a search for surface states (r²SCAN) predicts that ordered Ga<sub>0.75</sub>Al<sub>0.25</sub>N (Cmcm) has a theoretical semilocal surface band gap of 2.66 eV. r²SCAN gives orthorhombic BeN<sub>2</sub>Si (Pna2<sub>1</sub>) a bulk modulus of 236 GPa. r²SCAN+rVV10 predicts that K2InGaTe4 (I-42m) has a net magnetic moment of 0.0 μB/atom. r²SCAN+rVV10 predicts that Ag<sub>2</sub>Hg<sub>2</sub>SbZr<sub>15</sub> (01-18) (R-3c) has a surface energy of 2.0 J/m2. r²SCAN gives C<sub>4</sub>HfMo<sub>2</sub>Ta (Pnnm) a density of 11.38 g/cm³, an energy above competing phases of 76 meV/atom, a cohesive energy of 7.47 eV/atom and a states at Fermi level of 0.28 per eV per atom. r²SCAN predicts that Cs2InGaF6 (R3) has a flatness of the equilibrium shape of 1. r²SCANh predicts that BaGe<sub>2</sub>Ru<sub>2</sub> (I4/mmm) has a net magnetic moment of 0.0 μB/atom. r²SCAN predicts that Cu<sub>2</sub>SiTe<sub>4</sub>Zn (Pmn2<sub>1</sub>) has a volume of 27 Å³/atom. r²SCAN predicts that clathrate-I Ba<sub>4</sub>Pt<sub>3</sub>Si<sub>20</sub> has a net magnetic moment of 0.0 μB/atom. r²SCAN predicts that the (11-22) surface of Zr4CuAl7 (P-3m1) has a work function of 4.0 eV. r²SCAN gives Bi<sub>4</sub>O<sub>12</sub>Ti<sub>3</sub> (R-3) a volume of 12 Å³/atom. In experiments on Bi4O12Ti3 (Fmmm), the volume is 12.97 Å³/atom (diffraction). r²SCAN+U predicts that Ba<sub>2</sub>BiNi<sub>8</sub>O<sub>32</sub>Sr<sub>2</sub>V<sub>7</sub> (P1) has a bulk modulus of 97 GPa. r²SCAN gives NaSr4GdAg6(AsO4)6 (P1) a density of 5.41 g/cm³ and an energy above competing phases of 40 meV/atom. r²SCAN predicts that Cr<sub>2</sub>Mo<sub>3</sub>O<sub>12</sub> (R-3) has a net magnetic moment of 0.0 μB/atom. r²SCAN gives CN<sub>4</sub>Sc<sub>2</sub>Ti<sub>3</sub> (I4/mmm) a net magnetic moment of 0.0 μB/atom. r²SCAN predicts that a neutral O vacancy in CaMn7O12 (Im-3) has a change of the net moment by a vacancy of 2 μB. r²SCAN+rVV10 gives Ba<sub>3</sub>Se<sub>5</sub>V (P6<sub>3</sub>/mcm) (remark: the magnetic order is undecided) a net magnetic moment of 0.3 μB/atom. r²SCAN gives Cs<sub>3</sub>Rh<sub>2</sub>Se<sub>4</sub> (C2/c) a density of 5.08 g/cm³, an energy above competing phases of 56 meV/atom and a cohesive energy of 3.41 eV/atom. r²SCAN+U predicts that Mg<sub>4</sub>O<sub>5</sub>Ti (C2/m) has a largest atomic moment of 1.31 μB, a magnetisation of 0.00 T and a lead of parallel spins over the best other order of -36.5 meV per magnetic atom. r²SCAN gives InTe<sub>3</sub>W<sub>3</sub> (P6<sub>3</sub>/m) a formation energy of -0.1 eV/atom. r²SCAN predicts that C<sub>8</sub>Ti<sub>12</sub>Tl<sub>5</sub> (P-6m2) has a density of 8.01 g/cm³, an energy above competing phases of 38 meV/atom, a cohesive energy of 5.84 eV/atom and a states at Fermi level of 0.32 per eV per atom. r²SCAN predicts that Fe<sub>2</sub>GaIr<sub>4</sub>Li (Pmm2) has a formation energy of -0.2 eV/atom. r²SCAN gives Al<sub>19</sub>Co<sub>8</sub>Li<sub>9</sub> (P-31m) a bulk modulus of 112 GPa. r²SCAN+rVV10 gives GeMg<sub>18</sub>S<sub>13</sub>Se<sub>6</sub> (R-3) a theoretical band gap of 2.5 eV. HSE predicts that O<sub>5</sub>Ta<sub>2</sub> (Fm-3m) has a theoretical band gap of 4.8 eV. Experiment gives O5Ta2 (Amm2) a band gap of 4.0 eV (powder, diffuse reflectance). r²SCAN predicts that AlGe<sub>2</sub>Mg<sub>2</sub>P<sub>5</sub> (P2<sub>1</sub>) has a volume of 22 Å³/atom. r²SCAN+rVV10 gives Ag2In2TeSe3 (C2) a net magnetic moment of 0.0 μB/atom. r²SCAN predicts that FrO<sub>6</sub>Ti<sub>3</sub> (P2<sub>1</sub>/m) (remark: the magnetic order is undecided) has a net magnetic moment of 0.1 μB/atom. r²SCAN gives CsHf<sub>6</sub>N<sub>10</sub>RbSc<sub>2</sub> (Pm) a theoretical band gap of 0.0 eV. r²SCAN gives BOTi<sub>3</sub> (Pnma) a density of 4.92 g/cm³, an energy above competing phases of -16 meV/atom, a cohesive energy of 6.18 eV/atom and a states at Fermi level of 0.39 per eV per atom. GGA-PBEsol gives Ba<sub>4</sub>PdPt<sub>3</sub>Si<sub>4</sub> (R3) a volume of 24 Å³/atom. r²SCAN+U gives FeNaNd<sub>2</sub>O<sub>6</sub> (P2<sub>1</sub>/c) a volume of 12 Å³/atom.